Calculated properties

At the PBEsol level, SnNb$_{2}$O$_{6}$ (C2/c, no. 15) shows a calculated bandgap of 1.72 eV. In the lab, it shows a band gap of 2.3 eV.